Calculated properties

formula & symmetry & system & theory & result & measured \\
\hline
Ba2TiNbO5S & P4mm & - & r²SCAN & magnetic moment 0.00 μB/atom & - \\
YSeF & P63/mmc & - & r²SCAN & computed Kane energy of the transition across the least direct gap 2.11 eV & - \\
monoclinic AuAsTe$_{4}$ & P2/m & - & GGA-PBEsol & density 8.30 g/cm³; states at Fermi level 0.57 per eV per atom & - \\
MgZn2-type KPb$_{2}$ & - & - & phonons alone in r²SCAN, at 300 K & mean free path of electrons at 300 K in r2SCAN 4.3 nm & - \\
tetragonal MgBeSi & P4/nmm & - & r²SCAN & resistivity at 300 K of a square wire 8 nm wide in r2SCAN 52.9 μΩ cm & - \\
orthorhombic YbPdSn$_{2}$ & Cmcm & - & r²SCAN & formation energy -0.70 eV/atom & - \\
trigonal CaMgZnN$_{2}$ & P-3m1 & - & r²SCAN, of the electrons alone, at long wavelengths & refractive index 2.449; birefringence 0.041 & - \\
monoclinic Cu$_{2}$Si$_{3}$P$_{5}$ & C2 & - & r²SCAN & formation energy -0.24 eV/atom & - \\
orthorhombic TeCl$_{4}$ (tellurium tetrachloride) & Pna2$_{1}$ & - & r²SCAN+rVV10 & computed band gap 2.71 eV & - \\
C49 zirconium disilicide & - & wavelength: 633, thickness: 10 & GGA-PBEsol & yellowness b* 1; chroma C* 1; share of sunlight that a flat surface absorbs 45 %; transmittance of daylight through a film 10 nm thick 16 %; width of the hyperbolic range of photon energy 0.00 eV; contrast of the reflectance between polarisations at 633 nm 3 points & - \\
monoclinic MgBCH & P2/c & - & r²SCAN & magnetic moment 0.00 μB/atom & - \\
tetragonal PdHg & P4/nmm & - & r²SCAN & volume 18.3 Å³/atom & PdHg (P4/mmm): volume 16.95 Å³/atom (diffraction) \\
cubic Li$_{2}$CdTl & Fm-3m & - & r²SCAN & density 7.22 g/cm³; energy above competing phases 10 meV/atom; cohesive energy 1.83 eV/atom; states at Fermi level 0.29 per eV per atom & - \\
hexagonal NbS (niobium monosulfide) & P-6m2 & - & r²SCAN & volume 15.6 Å³/atom & NbS (P63/mmc): volume 15.42 Å³/atom (diffraction) \\
CaHfSiO5 & C2/c & - & r²SCAN & electronic permittivity 3.34; lowest optical vibration at Γ -51 cm⁻¹; highest vibration at Γ, with the longitudinal shift 1006 cm⁻¹ & - \\
orthorhombic NaAuSe & Cmcm & - & r²SCAN & density 6.57 g/cm³; energy above competing phases 16 meV/atom; cohesive energy 3.06 eV/atom & - \\
MnBr2 & I-42d & - & r²SCAN+U+rVV10 & computed least direct gap 4.22 eV & MnBr2 (P-3m1): band gap 5.1 eV (film, 2 layers, 1.7 K, scanning tunnelling spectroscopy) \\
KMo6S8 & R-3 & wavelength: 633, thickness: 10 & r²SCAN & least plasma energy over polarisations 1.41 eV; ratio of the second-greatest to the greatest of the three principal plasma energies 1; reflectance at 633 nm 38 %; plasmonic quality −ε1/ε2 at 633 nm 0.00; lightness L* 70; redness a* -2 & - \\
fluorite-type MgF2 & Fm-3m & - & r²SCAN & volume 9.9 Å³/atom & MgF2 (P42/mnm): volume 10.87 Å³/atom (diffraction) \\
orthorhombic ScSbO$_{4}$ & Cmmm & - & r²SCAN & electronic permittivity 4.14; lowest optical vibration at Γ 125 cm⁻¹; highest vibration at Γ, with the longitudinal shift 837 cm⁻¹ & - \\
TiNbB4 & P6/mmm & - & r²SCAN & volume 8.9 Å³/atom & - \\
trigonal Ca$_{2}$N (dicalcium nitride) & P-3m1 & - & r²SCAN & computed band gap 0.00 eV & - \\
trigonal CaIn$_{7}$N$_{2}$ & P-3m1 & - & r²SCAN+rVV10 & density 6.79 g/cm³; energy above competing phases 45 meV/atom; cohesive energy 3.30 eV/atom; states at Fermi level 0.22 per eV per atom & - \\
tetragonal AgHfF$_{5}$ & I-4 & gap: HSE06, wavelength: 589, thickness: 500 & GGA-PBEsol & computed Kane energy of the transition across the least direct gap 0.01 eV & - \\